DFT results

r2SCAN predicts that ordered Ga0.25Al0.75As0.5P0.5 (space group Pm, No. 6) (under uniaxial strain of -4.5% in the [010] direction) has a cell volume per atom of 21.0 Å³ per atom.

r2SCAN gives SnGe2SeTe2 (space group Cm, No. 8) (under uniaxial strain of +0.75% in the [010] direction) a computed VBM–CBM gap of 0.49 eV.

LDA (VWN) predicts that Sn2FeBa3O9 (space group P-3m1, No. 164) (at a pressure of 10 GPa) has a magnetic moment of 0.26 μB/atom.

Experiment gives Se (P21/c) at ambient pressure a volume of 28.47 Å³/atom (173 K, diffraction). LDA gives selenium (space group R-3m, No. 166) (at a pressure of 8 GPa) a cell volume per atom of 19.4 Å³ per atom.

PBEsol gives Al2InAs3 (space group Cm, No. 8) (Imm2-type ordering) a cell volume per atom of 24.5 Å³ per atom.

rVV10 gives C4H12AgN2O6 (space group C2/c) a D_calc of 2.254 g/cc, a ⟨dNN⟩ of 1.145 Å, a unit-cell edge length a of 14.48 Å, a lattice parameter b of 5.581 Å, a c lattice constant of 11.66 Å and a ∠(a, c) of the conventional cell of 114.0 degrees.

PET-OMat-S (machine-learned potential) gives ZnFe8 (space group I4/mmm, No. 139) a Voigt–Reuss–Hill shear modulus of 60.38 GPa, a Young's modulus E in the Hill approximation of 154.7 GPa, an elastic tensor component C11 of 165.5 GPa, an elastic tensor component C12 of 100.9 GPa, an elastic tensor component C13 of 90.90 GPa and an elastic tensor component C33 of 163.2 GPa.

PBEsol predicts that SiO2 (space group C2) (remark: doubtful) has a mh* (harmonic average over directions) of 4.682 mₑ.

r2SCAN gives Ag3CrTe4 (space group Imm2, No. 44) a D_calc of 6.244 g/cc, a ⟨dNN⟩ of 2.684 Å, a unit-cell edge length a of 8.549 Å, a lattice parameter b of 8.945 Å and a c lattice constant of 12.32 Å.

HSE06 gives ZnRu3Hf4 (space group P4/mmm, No. 123) an E_form of -0.80 eV/atom.

r2SCAN gives Sc3RhCo2 (space group I4/mmm) (at 4.5 GPa) a cell volume per atom of 15.4 Å³ per atom.

PBEsol gives RhCoCuF6 (space group P312, No. 149) an onset of the high-absorption region (α ≥ 10/μm) of 0.759 eV, a spectral reflectance at 589 nm of 22.59 %, a real part of the complex refractive index at 589 nm of 0.773, a k (589 nm) of 0.923 and a real part of the complex refractive index at 193 nm of 2.351.

WC predicts that GeSb2Se2Te2 (space group R-3m) (remark: doubtful: it includes the strain energy of another functional's geometry) has an E_form of -0.01 eV/atom.

PBEsol predicts that Sc4AuNi2Zn (space group R-3m) has an E_form of -0.52 eV/atom.

TASK predicts that GdAu2Li (space group Fm-3m) has a magnetic moment of 2.02 μB/atom.

PBEsol+DMFT predicts that delta-Ni3Ta (under uniaxial strain of +1% in the [100] direction) has a highest long-lived on-site d-electron moment in the paramagnetic (PM) phase of 0.069 μB, a largest instantaneous d-shell moment m_inst of 1.036 μB and a mass enhancement m*/m of 1.268.

r2SCAN+D3(BJ) gives Ga2ZnSiO6 (space group P-6m2, No. 187) (at a pressure of 4 GPa) a relative volume variation of -3.177 %.

r2SCAN predicts that ordered Rb0.5K0.5HI2 (space group I4, No. 79) has a mh* (harmonic average over directions) of 0.984 mₑ and a total energy minus that of the I422 configuration in which 100% of pairs are unlike of -1.594 meV/atom.

Measurements on TaB (Cmcm) find a volume of 11.21 Å³/atom (diffraction). HSE06 gives tantalum monoboride (space group Fm-3m, No. 225) a cell volume per atom of 12.0 Å³ per atom.

MACE-MPA-0 (machine-learned potential) predicts that NiRu2HfGe2 (space group P-4m2, No. 115) has an E_form of -0.26 eV/atom.

r2SCAN predicts that WNbGe2Si2 (space group C2/m, No. 12) has a cell volume per atom of 14.8 Å³ per atom.

PBEsol gives Sn3Au3CoIn2 (space group P3m1, No. 156) (constrained to the In2AgAu3Sn3 lattice) (remark: doubtful) a spin polarization near the Fermi level of -58.99 %.

Experimentally, Ni3Ge (Pm-3m) has a C11 of 263 GPa (single crystal) and a C12 of 143 GPa (single crystal). r2SCAN predicts that L12 Ni3Ge (space group Pm-3m) has a density of states within about 0.2 eV of the Fermi energy of 0.583 states/eV per atom, a Fermi-surface average of vF of 1.506 10⁵ m/s, a Voigt–Reuss–Hill shear modulus of 96.18 GPa, a Young's modulus E in the Hill approximation of 251.0 GPa, an elastic tensor component C11 of 309.5 GPa and an elastic tensor component C12 of 167.2 GPa.

r2SCAN predicts that Pt3RuZr2Si4 (space group P-4m2, No. 115) (at a pressure of 5 GPa) has a relative volume variation of -2.367 %.

M06-2X gives HgK2Rb2P2 (space group R-3m, No. 166) a computed Eg (direct) of 3.048 eV.

Measurements on unstrained MnTe (NiAs type, P63/mmc) find an ordered moment of 5 μB (for Mn). PBEsol gives MnTe (space group F-43m) (+0.75% biaxial strain in the (111) plane) a density of states within about 0.2 eV of the Fermi energy of 0.604 states/eV per atom, a Fermi-surface average of vF of 1.925 10⁵ m/s, a spin polarization near the Fermi level of -59.17 %, a largest local spin magnetic moment μ_spin of 4.270 μB, a magnetocrystalline anisotropy energy (MAE, easy axis positive) of -0.021 meV/atom and a magnetocrystalline anisotropy energy density (positive for an easy axis) of -0.110 MJ/m³.

EAM (force field) predicts that AlAg2Ti3 (space group P4/mmm, No. 123) has an elastic tensor component C44 of 37.51 GPa, a Poisson's ratio (Voigt–Reuss–Hill average) of 0.368, a longitudinal wave speed cL in a polycrystal of 4.561 km s⁻¹, an aggregate shear-wave velocity VS of 2.087 km s⁻¹ and an elastic-constant Debye temperature TD of 269.1 K.

TM gives NiPt2Co2 (space group Imm2, No. 44) a magnetic moment of 1.01 μB/atom.

WC gives PuGa (space group R-3m) (remark: not the ground state) a computed VBM–CBM gap of 0.00 eV.

MACE-MPA-0 (machine-learned potential) gives Al5N3As2 (space group Cm) an E_form of -0.86 eV/atom.

PBEsol predicts that AlNi4Y2Si3 (space group P-4m2, No. 115) (biaxially strained by +1.6% in the (001) plane, cell otherwise fixed) has a computed VBM–CBM gap of 0.00 eV.

r2SCAN predicts that AgCrTi2 (space group P4/mmm, No. 123) has a D_calc of 6.868 g/cc, a ⟨dNN⟩ of 2.651 Å, a unit-cell edge length a of 3.050 Å, a c lattice constant of 6.644 Å and an average distance from the Ti site to its 13 nearest neighbors of 2.834 Å.